{"formula": "TaSn2S4Se2", "sg": "No. 156", "xc": "r²SCAN-L", "remark": "doubtful: it includes the strain energy of another functional's geometry", "formation energy [eV/atom]": -0.4}
{"formula": "Cu5Ge", "sg": "No. 155", "xc": "r²SCAN-L", "remark": "doubtful: it includes the strain energy of another functional's geometry", "formation energy [eV/atom]": 0.0}
{"formula": "Pt5CuAl4", "sg": "No. 123", "xc": "r²SCAN", "formation energy [eV/atom]": -0.9}
{"formula": "Sc4GeTe3", "sg": "Pm-3m", "case": "Immm order with 50% unlike pairs", "xc": "MACE-MPA-0 (machine-learned potential)", "volume [Å³/atom]": 24}
{"formula": "C18H16S2", "sg": "No. 14", "case": "at 3 GPa", "xc": "HSEsol", "remark": "doubtful", "hole mass (harmonic mean over directions) [m_e]": 2.585}
{"formula": "NbPd2", "sg": "No. 71", "case": "+2.4% biaxial strain in the (001) plane", "xc": "HSE", "density of states within about 0.2 eV of the Fermi level [states/eV per atom]": 0.492, "mean Fermi velocity [10⁵ m/s]": 6.517, "energy relative to the unstrained cell [meV/atom]": 19.64, "mean in-plane stress, positive in tension [GPa]": 8.264}
{"formula": "Ti3Ag3Au", "sg": "No. 65", "xc": "r²SCAN", "density of states within about 0.4 eV of the Fermi level [states/eV per atom]": 0.502, "spin polarisation near the Fermi level [%]": 6.94, "largest spin moment on one atom [μB]": 0.680}
{"formula": "YPd2Al3", "sg": "No. 191", "xc": "GGA-PBEsol", "formation energy [eV/atom]": -0.9}
{"formula": "TlAsP2Se6", "sg": "No. 4", "xc": "MACE-MPA-0 (machine-learned potential)", "shear modulus (Hill average) [GPa]": 3.80, "Young's modulus (Hill average) [GPa]": 9.84, "Poisson's ratio (Hill average)": 0.295, "longitudinal speed of sound in a polycrystal [km/s]": 1.715, "transverse speed of sound in a polycrystal [km/s]": 0.925, "elastic Debye temperature [K]": 98.43}
{"formula": "Sr2MnMoO6", "sg": "No. 87", "xc": "PET-OMat-S (machine-learned potential)", "volume [Å³/atom]": 13, "experimental value": "Sr2MnMoO6 (P21/c): volume 12.81 Å³/atom (diffraction)"}
{"formula": "Sc3BiO", "sg": "Pm-3m", "xc": "MS1", "formation energy [eV/atom]": -1.4}
{"formula": "ordered ZrS0.2Se1.8", "sg": "No. 156", "case": "at 4.5 GPa", "xc": "HSE06+D3", "volume [Å³/atom]": 23}
{"formula": "LuS2", "sg": "No. 14", "xc": "GGA-PBEsol", "volume [Å³/atom]": 18}
{"formula": "Ta12Os3Ru", "sg": "I4/mmm", "xc": "r²SCAN", "formation energy [eV/atom]": -0.3}
{"formula": "HfPd2In", "sg": "P4/mmm", "xc": "GGA-PBEsol", "remark": "without LO-TO splitting", "highest zone-center phonon frequency [cm-1]": 165}
{"formula": "yttrium tantalate", "sg": "No. 36", "xc": "r²SCAN", "remark": "doubtful", "hole mass (harmonic mean over directions) [m_e]": 2.113}
{"formula": "Sn2H2Cl4", "sg": "No. 14", "xc": "PBEsol+D3", "remark": "doubtful: it relaxed to a cell whose proportions differ from the given one's by over 8%", "computed band gap [eV]": 2.8}
{"formula": "HfNAt", "sg": "No. 59", "xc": "vdW-DF2", "lowest optical phonon at the zone centre (negative if imaginary) [cm⁻¹]": 30.52}
{"formula": "Cs2CaMn2Te4", "sg": "No. 12", "case": "+2.4% biaxial strain in the (010) plane", "xc": "r²SCAN", "lattice constant a [Å]": 17.64, "lattice constant b [Å]": 4.508, "lattice constant c [Å]": 9.229, "density [g/cm³]": 4.423, "mean distance to the nearest neighbour [Å]": 3.036, "shortest distance from Te to its first shell of neighbours [Å]": 2.698}
{"formula": "Ag4TeO4S", "sg": "P213", "case": "at 10 GPa", "xc": "PET-OMat-S (machine-learned potential)", "volume [Å³/atom]": 15}
{"formula": "V2GaS4", "sg": "No. 141", "case": "+1% uniaxial strain along [110]", "xc": "HSE", "largest spin moment on one atom [μB]": 2.070}
{"formula": "NbCo2Si", "sg": "Fm-3m", "xc": "DFT-LDA", "formation energy [eV/atom]": -0.4}
{"formula": "Ag2ZnCl4", "sg": "No. 39", "xc": "r²SCAN", "computed smallest direct gap [eV]": 2.127}
{"formula": "Ca2CrSbO6", "sg": "No. 12", "xc": "MACE-MPA-0+D3(BJ) (machine-learned potential)", "volume [Å³/atom]": 12}
{"formula": "barium cobalt niobate", "sg": "No. 164", "xc": "HSE", "largest spin moment on one atom [μB]": 2.728, "experimental value": "ordered moment 1.02 μB (for Co, 0.244 K, neutron powder diffraction)"}
{"formula": "shandite-type Ni3In2Se2", "case": "+2% biaxial strain in the (0001) plane, other dimensions held", "xc": "MACE-MPA-0 (machine-learned potential)", "energy relative to the unstrained cell [meV/atom]": 6.258, "mean in-plane stress, positive in tension [GPa]": 2.642}
{"formula": "ordered Cd0.5Zn0.5Se0.25Te0.75", "sg": "No. 38", "xc": "r²SCAN", "volume [Å³/atom]": 30}
{"formula": "TaCoPt2Al4", "sg": "No. 123", "xc": "r²SCAN", "density of states within about 0.2 eV of the Fermi level [states/eV per atom]": 0.377, "spin polarisation near the Fermi level [%]": 2.29, "largest spin moment on one atom [μB]": 1.260}
{"formula": "TiSiSe", "sg": "No. 129", "xc": "PET-OMAD-S (machine-learned potential)", "elastic constant C44 [GPa]": 86.16, "Poisson's ratio (Hill average)": 0.227, "longitudinal speed of sound in a polycrystal [km/s]": 6.375, "transverse speed of sound in a polycrystal [km/s]": 3.791, "elastic Debye temperature [K]": 498.9}
{"formula": "L12 PdCu3", "case": "+1% uniaxial strain along [001]", "xc": "r²SCAN", "density [g/cm³]": 9.901, "mean distance to the nearest neighbour [Å]": 2.590, "shortest distance from Pd to its first shell of neighbours [Å]": 2.590, "longest distance from Pd to its first shell of neighbours [Å]": 2.608, "mean transverse strain [%]": -0.395}
{"formula": "ordered AlP0.625Sb0.375", "sg": "No. 38", "xc": "DFT-LDA", "remark": "doubtful: it includes the strain energy of another functional's geometry", "formation energy [eV/atom]": -0.4}
{"formula": "FeTi2Si2", "sg": "No. 71", "xc": "DFT-LDA", "remark": "doubtful: it includes the strain energy of another functional's geometry", "formation energy [eV/atom]": -0.8}